{"formula": "Sn4Te5S", "sg": "C2/m", "xc": "r2SCAN+rVV10", "E_form [eV atom⁻¹]": -0.26}
{"formula": "CdCl6RhTl", "sg": "#149", "xc": "r²SCAN", "remark": "doubtful: two programs disagree under PBEsol", "harmonic mean of the directional hole effective masses [m₀]": 4.156}
{"formula": "TaTi5", "sg": "#189", "xc": "PET-OMat-S (machine-learned potential)", "min. optical phonon freq. at Γ (imag. as negative) [1/cm]": 68.93}
{"formula": "Ag3Se4V", "sg": "#215", "xc": "PBEsol", "harmonic mean of the directional hole effective masses [m₀]": 0.566, "GH [GPa]": 9.96, "Hill Young's modulus EH [GPa]": 26.48, "C11 [GPa]": 48.43, "C12 [GPa]": 14.69}
{"formula": "AgCuGeHgTe4", "sg": "#82", "xc": "PET-OMat-S (machine-learned potential)", "GH [GPa]": 15.96, "Hill Young's modulus EH [GPa]": 42.47, "C11 [GPa]": 55.88, "C12 [GPa]": 35.82, "C13 [GPa]": 35.34, "C33 [GPa]": 52.33}
{"formula": "ordered Sc0.25In0.25Al0.5N", "sg": "#166", "case": "under 5 GPa pressure", "xc": "r²SCAN", "computed Eg^dir [eV]": 2.795}
{"formula": "Al2Se3 (aluminum selenide)", "sg": "#44", "xc": "r²SCAN", "crystal density [g/cm³]": 3.810, "average nearest-neighbor distance [Å]": 2.363, "a [Å]": 3.853, "b lattice parameter [Å]": 11.66, "c-axis lattice parameter [Å]": 5.645, "Se-site bond distance averaged over the first neighbor shell [Å]": 2.407, "measured": "Al2Se3 (α): density 3.91 g/cm³"}
{"formula": "AuPb", "sg": "#11", "xc": "PET-OMat-S (machine-learned potential)", "remark": "without LO-TO splitting", "highest optical phonon frequency at Γ [1/cm]": 97}
{"formula": "CdZn3Se4", "sg": "R3m", "xc": "BLYP", "V/N [Å³/atom]": 26.1}
{"formula": "MoS2Se2Ti", "sg": "#187", "xc": "r2SCAN+rVV10", "E_form [eV atom⁻¹]": -1.10}
{"formula": "COS (carbonyl sulfide)", "sg": "#160", "xc": "MACE-MPA-0+D3(BJ) (machine-learned potential)", "remark": "without LO-TO splitting", "highest optical phonon frequency at Γ [1/cm]": 1983, "measured": "COS (R3m): highest zone-centre phonon 2004 cm⁻¹ (film, 65 K, infrared transmission at normal incidence)"}
{"formula": "2H-NbSe2", "sg": "P63/mmc", "case": "+4.5% biaxial strain in the (0001) plane", "xc": "LDA", "V/N [Å³/atom]": 22.3, "measured": "unstrained NbSe2 (P63/mmc): volume 21.44 Å³/atom (diffraction)"}
{"formula": "GeNiSn", "sg": "#216", "xc": "optPBE-vdW", "bulk modulus B0 [GPa]": 86}
{"formula": "MgPb4Se4Te", "sg": "#87", "xc": "PET-OMAD-S (machine-learned potential)", "V/N [Å³/atom]": 27.8}
{"formula": "CuV7", "sg": "#229", "xc": "MACE-MPA-0 (machine-learned potential)", "V/N [Å³/atom]": 13.1}
{"formula": "NbW4", "sg": "#139", "xc": "PBEsol", "bulk modulus B0 [GPa]": 292}
{"formula": "Ag2Ba2S2Se", "sg": "#12", "case": "biaxially strained by -1.5% in the (001) plane", "xc": "SevenNet-l3i5 (machine-learned potential)", "min. optical phonon freq. at Γ (imag. as negative) [1/cm]": 47.80}
{"formula": "F6MnNi", "sg": "#148", "xc": "TASK", "magnetic moment [μB/atom]": 0.62, "measured": "saturation moment per atom 0.569 μB (LiSbF6 type, 4.2 K, magnetization vs 1/H)"}
{"formula": "SiTe2", "sg": "Ibam", "xc": "r2SCAN+D3(BJ)", "V/N [Å³/atom]": 34.7}
{"formula": "Cr3Hf2Mn", "sg": "#166", "xc": "HISS", "min. optical phonon freq. at Γ (imag. as negative) [1/cm]": 166.7}
{"formula": "zinc-blende cadmium sulfide", "xc": "AFQMC", "cohesive energy [eV atom⁻¹]": 2.854, "measured": "CdS (P63mc): cohesive energy 538 kJ/mol, or 2.79 eV per atom (heats of formation)"}
{"formula": "Li2HgSiS3Te", "sg": "Cm", "xc": "HSE06", "average Li-site bond length (4 nearest neighbors) [Å]": 2.507}
{"formula": "Se2Te4Ti3", "sg": "#164", "xc": "r2SCAN+D3(BJ)", "bulk modulus B0 [GPa]": 34}
{"formula": "Sr2GaGe", "sg": "Amm2", "xc": "HSE06", "average DOS within approximately ±0.2 eV of the Fermi level [states/eV per atom]": 0.276, "Fermi velocity averaged over the Fermi surface [10⁵ m/s]": 4.685}